First-principles data

NbS$_2$Se$_2$Sn (space group P3m1) by rev-vdW-DF2 → density of states within about 0.2 eV of the Fermi level 0.557 states/eV per atom
CGeSi$_2$ (space group Cm) by DFT (PBEsol) (remark: doubtful: the k-mesh, or the interpolation on it, may be too coarse) → density of states within about 0.2 eV of the Fermi level 0.142 states/eV per atom
Cd$_3$In$_2$ (space group P$\bar{3}$m1), keeping the Au$_3$In$_2$ lattice by DFT (PBE) (remark: doubtful: the k-mesh, or the interpolation on it, may be too coarse) → density of states within about 0.2 eV of the Fermi level 0.264 states/eV per atom
AuO$_2$Sc (space group P4/mmm) by r2SCAN+D3(BJ) → density of states within about 0.2 eV of the Fermi level 0.471 states/eV per atom, mean Fermi velocity 2.558 10⁵ m/s
GeSi3C3Sn (space group P3m1), -1.5% biaxial strain in the (0001) plane by GFN1-xTB (tight binding) → density of states within about 0.2 eV of the Fermi level 0.244 states/eV per atom, energy relative to the unstrained cell 6.116 meV/atom, mean in-plane stress, positive in tension -2.547 GPa
GeSi (space group P6$_3$/mmc) by optB88-vdW → density of states within about 0.2 eV of the Fermi level 0.388 states/eV per atom, mean Fermi velocity 11.11 10⁵ m/s, shear modulus (Hill average) 23.78 GPa, Young's modulus (Hill average) 63.04 GPa, energy relative to the Cm structure 429.6 meV/atom, Poisson's ratio (Hill average) 0.325
HfN$_4$Sc$_3$ (space group Pm$\bar{3}$m), +3% strain applied along the [001] axis by DFT (r2SCAN) → density of states within about 0.2 eV of the Fermi level 0.142 states/eV per atom, energy relative to the unstrained cell 11.85 meV/atom, uniaxial stress, positive in tension 10.73 GPa
Te (space group Pm$\bar{3}$m) by DFT (PBE) → density of states within about 0.2 eV of the Fermi level 0.599 states/eV per atom, mean Fermi velocity 15.09 10⁵ m/s, energy relative to the P3221 structure 36.91 meV/atom
C$_2$VZr (space group R$\bar{3}$m) by DFT (PBEsol) → density of states within about 0.2 eV of the Fermi level 0.458 states/eV per atom, mean Fermi velocity 3.884 10⁵ m/s
ZrTiSi2 (space group Pmn21), -3% uniaxial strain along [100] by DFT (PBE) → density of states within about 0.2 eV of the Fermi level 0.320 states/eV per atom, energy relative to the unstrained cell 9.097 meV/atom, uniaxial stress, positive in tension -5.864 GPa
rocksalt CHf by DFT (r2SCAN) → density of states within about 0.2 eV of the Fermi level 0.120 states/eV per atom, shear modulus (Hill average) 199.2 GPa, Young's modulus (Hill average) 473.5 GPa, elastic constant C11 537.1 GPa, elastic constant C12 111.6 GPa, elastic constant C44 190.6 GPa; vs observed: shear modulus 179 GPa (rock salt), Young's modulus 464 GPa, C11 500 GPa, C12 114 GPa (B1 NaCl, 298 K), C44 180 GPa (B1 NaCl, 298 K)
Ge$_2$MoSi$_2$W (space group P4mm) by DFT (PBEsol) → density of states within about 0.2 eV of the Fermi level 0.148 states/eV per atom